According to GW (G0W0 from r2SCAN), In<sub>2</sub>Al<sub>3</sub>GaAs<sub>4</sub>P<sub>2</sub> (Cm) (at p = 1 GPa) has a theoretical band gap of 1.5 eV.

According to HSE06, AgZnAsO<sub>4</sub> (I-4) has a theoretical band gap of 2.8 eV.

At the HSE06 level, wulfenite (PbMoO<sub>4</sub>) shows a theoretical band gap of 3.7 eV.

At the HISS level, Y<sub>2</sub>Ag<sub>2</sub>Se<sub>3</sub>S (Cm) (at p = 2 GPa) shows a theoretical band gap of 3.0 eV.

According to r2SCAN, LiYS<sub>2</sub> (I4<sub>1</sub>/amd) (biaxial ε<sub>∥</sub> = -0.8%, (001) plane) has a theoretical band gap of 2.4 eV.

At the HISS+SOC level, Ag<sub>2</sub>ZnI<sub>4</sub> (I-4) shows a theoretical band gap of 3.3 eV.

At the GLLB-SC level, HgCd2S2Se (I-4m2) shows a theoretical band gap of 1.1 eV.

At the HSE06 level, NiAs-type NbS (P6<sub>3</sub>/mmc) (-1% axial strain in the [1-100] direction) shows a theoretical band gap of 0.0 eV.

At the PBEsol level, YWN<sub>3</sub> (Pm) (biaxial ε<sub>∥</sub> = +2.4%, (001) plane) shows a theoretical band gap of 0.9 eV.

According to PBEsol, MnAuNi (I4mm) (remark: not the ground state) has a theoretical band gap of 0.0 eV.

According to GW (G0W0 from r2SCAN), Cd3Hg2Se5 (R3m) has a theoretical band gap of 0.5 eV.

According to HSEsol, ScNb<sub>2</sub>B<sub>6</sub> (P6/mmm) has a theoretical band gap of 0.0 eV.

According to r2SCAN+D3(BJ), Ag<sub>3</sub>AsSe<sub>4</sub> (P-43m) has a theoretical band gap of 0.0 eV.

According to HSE06, NbAs<sub>2</sub> (P6<sub>4</sub>22) has a theoretical band gap of 0.0 eV. When NbAs2 (C2/m) is measured, the band gap is 0 eV (a metal, no gap).

According to HSE06+D3(BJ), TaNbO2Br4I2 (Cm) has a theoretical band gap of 1.8 eV.

At the HSE06 level, Zr2CTe (P63/mmc) (on the lattice of Zr2BTe) shows a theoretical band gap of 0.0 eV.

According to B1WC, MgCdZnO<sub>3</sub> (P3m1) has a theoretical band gap of 1.8 eV.

According to M06-SX, Ra<sub>2</sub>MgCaSe<sub>4</sub> (P2/m) (keeping the Ba<sub>2</sub>MgCaSe<sub>4</sub> lattice) has a theoretical band gap of 2.6 eV.

At the LAK level, SnHg<sub>2</sub>Cd<sub>2</sub>S<sub>5</sub> (Imm2) shows a theoretical band gap of 0.6 eV.

At the LDA level, NiIn<sub>2</sub> (I4/mcm) (keeping the IrIn<sub>2</sub> lattice) shows a theoretical band gap of 0.0 eV.

At the HISS level, Au2Cu2TiS4 (I-42m) shows a theoretical band gap of 2.3 eV.

At the HLE17 level, BeTe (F-43m) shows a theoretical band gap of 3.2 eV. Experimentally, BeTe (F-43m) has a band gap of 2.7 eV (zincblende).

At the PBEsol level, cubic Mg<sub>2</sub>Ge (remark: doubtful: the gap is so narrow that the bands may be crossed or inverted) shows a theoretical band gap of 0.1 eV. In the lab, Mg2Ge (Fm-3m) shows a band gap of 0.54 eV (antifluorite, 298 K).

At the evGW0@PBEsol level, Ge<sub>3</sub>Se<sub>4</sub>O<sub>2</sub> (P1) (biaxial ε<sub>∥</sub> = +2.4%, (010) plane) shows a theoretical band gap of 2.4 eV.